Simulation summary

Crystal  Symmetry  Case  Functional  Remark  Result  experimental value
trigonal GeSi<sub>2</sub>  P-3m1  (11-20) surface plane, 7.8 Å film, hydrogen-capped  DFT (PBEsol)  -  z<sub>max</sub> − z<sub>min</sub> of the non-H nuclei in the slab 5.855 Å; shortest distance between non-H atoms 2.342 Å  -
C15 ZrV<sub>2</sub>  Fd-3m  tantalum substitutional on vanadium, 1 in 16  DFT (PBE)  -  substitution energy E<sub>sub</sub> 0.03 eV  -
Ti3Al5  Pmmm  neutral Ti vacancy (next to 10 Al and 2 Ti), 32-atom cell, Al-rich  DFT (PBE)  doubtful: it includes the strain energy of another functional's geometry  defect formation enthalpy ΔH<sub>f</sub> 0.81 eV  -
tetragonal NiCuAl  I4mm  (110) surface plane, 6.2 Å film  DFT (PBEsol)  -  average nearest-neighbor distance 2.421 Å; geometric slab thickness excluding atomic radii 4.292 Å; closest atom–atom distance 2.350 Å  -
Co9S8  I4/mmm  -  r2SCAN meta-GGA  -  average DOS within approximately ±0.4 eV of the Fermi level 0.430 states/eV per atom  -
trigonal ordered Ga<sub>0.5</sub>Al<sub>0.5</sub>As  P3m1  zinc substitutional on gallium (site 3 of 3), 1 in 9  DFT (PBEsol)  -  substitution energy E<sub>sub</sub> 0.79 eV  -
Sb2S3  R-3m  -  HSEsol  -  calculated bandgap 0.48 eV  Sb2S3 (orthorhombic stibnite, Pnma): band gap 1.7 eV (single crystal, optical absorption)
orthorhombic iron diselenide  -  (100) surface plane, 7.1 Å film  WC  doubtful  E<sub>vac</sub> − E<sub>F</sub> 4.90 eV  -
monoclinic CsBSe<sub>3</sub>  P2<sub>1</sub>/c  (001) surface plane, 11.8 Å film  PBE0@PBE  -  electron affinity (EA) 2.33 eV  -
Zr2CS MAX phase  P63/mmc  P substituting for C, 1 in 8  DFT (PBEsol)  -  substitution energy E<sub>sub</sub> 0.26 eV  -
rhombohedral Al<sub>2</sub>CS  R3m  (11-20) surface plane, 6.9 Å film  HSE06@PBE  -  calculated minimum vertical band gap 2.041 eV  -
vacancy-ordered double perovskite cesium tin(IV) bromide  Fm-3m  (111) surface plane, 18.7 Å film  DFT (PBEsol)  -  VBM depth below vacuum 6.24 eV  -
tetragonal ordered Hf<sub>0.5</sub>Zr<sub>0.5</sub>O<sub>2</sub>  I4<sub>1</sub>/a  (110) surface plane, 5.4 Å film  HSE03  -  calculated bandgap 4.07 eV  -
hexagonal ordered W<sub>0.5</sub>Mo<sub>0.5</sub>Se<sub>2</sub>  P-6m2  under -1.2% of biaxial strain in the (0001) plane  PBE+D3(BJ)  -  unit-cell edge length a 3.240 Å; length of lattice vector c 12.82 Å  -
monoclinic ordered Sn<sub>0.25</sub>Ge<sub>0.5</sub>Si<sub>0.25</sub>O<sub>2</sub>  P2  -  SevenNet-0 (machine-learned potential)  -  V/N 9.8 Å^3/atom  -
orthorhombic PtRu<sub>2</sub>GaAl<sub>2</sub>  Cmmm  (100) surface plane, 10.6 Å film  DFT (PBEsol)  -  total DOS at the Fermi energy 0.433 states/eV per atom  -
cubic ordered HgTe<sub>0.75</sub>Se<sub>0.25</sub>  P-43m  neutral antisite selenium on the mercury sublattice, 32-atom cell  DFT (PBEsol)  -  calculated energy gap between occupied and unoccupied states 0.026 eV  -
monoclinic TaVZr<sub>2</sub>C<sub>2</sub>N<sub>2</sub>  Pm  -  DFT (PBEsol)  -  average DOS within approximately ±0.4 eV of the Fermi level 0.649 states/eV per atom; spin polarisation near the Fermi level 0.14 %; largest atomic spin magnetic moment 0.174 Bohr magnetons; mixing enthalpy with respect to P3m1 TaZrCN and P3m1 VZrCN 7.772 meV per atom  -
Pt4SSe7  -  sheet  DFT (PBE)  doubtful  VBM depth below vacuum 5.68 eV  -
rhombohedral BeCd<sub>5</sub>  R32  -  DFT (PBEsol)  -  calculated bandgap 0.00 eV  -
CsK3P2O6F2  Pmn21  -  r2SCAN meta-GGA  doubtful  directional harmonic mean hole mass ⟨1/m<sub>h</sub>*⟩⁻¹ 4.107 mₑ  -
α-stannous oxide  -  two-dimensional (2D) nanosheet, 4 layers  BLYP  -  VBM depth below vacuum 4.01 eV  SnO (P4/nmm): ionisation energy 4.65 eV (film, p-type, measured in air, photoelectron spectroscopy in air)
monoclinic Na<sub>2</sub>Be<sub>2</sub>O<sub>3</sub>  P2<sub>1</sub>/c  silver substitutional on sodium, 1 in 8  r²SCAN+rVV10  -  calculated largest spacing between adjacent energy levels near the Fermi level 3.720 eV; calculated energy gap between occupied and unoccupied states 3.720 eV  -
trigonal BeZnO<sub>2</sub>  P3m1  (11-20) surface plane, 4.5 Å film  PW91  -  VBM depth below vacuum 6.14 eV  -